Task: estimate the PET-OMat-S (machine-learned potential) result for Hf<sub>2</sub>Li (No. 139).
Answer: elastic stiffness coefficient c<sub>44</sub> 40.51 GPa, ν<sub>VRH</sub> 0.222, longitudinal sound velocity v<sub>l</sub> (polycrystalline) 2.876 km s⁻¹, transverse acoustic velocity v<sub>T</sub> in polycrystalline form 1.718 km s⁻¹ and Θ<sub>D</sub> (elastic) 206.2 K

Q: What does PBEsol+SOC give for fcc Pb?
A: The near-Fermi-level density of states (DOS, window half-width ≈ 0.2 eV) is 0.508 states/eV per atom and the average electron speed at the Fermi level is 13.52 10⁵ m/s.

Task: estimate the HSE06@PBE result for rock-salt NaF (No. 225) (+1% biaxial strain in (001), no Poisson relaxation).
Answer: calculated E<sub>g</sub>^dir 8.318 eV
In experiments on unstrained NaF (Fm-3m), the optical gap is 10.71 eV.

Q: What does DFT (PBEsol) give for Ba<sub>2</sub>N (No. 166)?
A: The near-Fermi-level density of states (DOS, window half-width ≈ 0.2 eV) is 0.670 states/eV per atom, the average electron speed at the Fermi level is 2.784 10⁵ m/s, the isotropically averaged Drude plasma energy is 2.232 eV, the intraband plasma frequency ω<sub>p</sub> (E ∥ ab) is 2.622 eV, the ħω_p,c is 1.091 eV and the orientationally averaged ρλ figure of merit is 29.36 10⁻¹⁶ Ω m².

Task: estimate the PET-OMAD-S (machine-learned potential) result for HfTaCu<sub>2</sub> (No. 187).
Answer: lowest zone-center optical phonon frequency (negative if imaginary) 47.53 1/cm

Q: What does PBE0 give for Sc<sub>2</sub>InN<sub>3</sub> (No. 139) (biaxial ε<sub>∥</sub> = -0.75%, (001) plane)?
A: The calculated E<sub>g</sub> is 2.25 eV.

Q: What does PET-OMAD-S (machine-learned potential) give for AuSn<sub>3</sub> (No. 221)?
A: The elastic stiffness coefficient c<sub>11</sub> is 60.64 GPa, the elastic stiffness coefficient c<sub>12</sub> is 64.50 GPa and the elastic stiffness coefficient c<sub>44</sub> is 12.51 GPa.

Task: estimate the DFT (PBEsol) result for MgPb<sub>3</sub>Se<sub>4</sub> (No. 221).
Answer: density ρ 7.439 g/cc, mean NN distance 2.994 angstrom, lattice parameter along the a axis 5.988 angstrom, mean nearest-neighbour (NN) distance of lead for a coordination number of 6 2.994 angstrom and mean nearest-neighbour (NN) distance of magnesium for a coordination number of 6 2.994 angstrom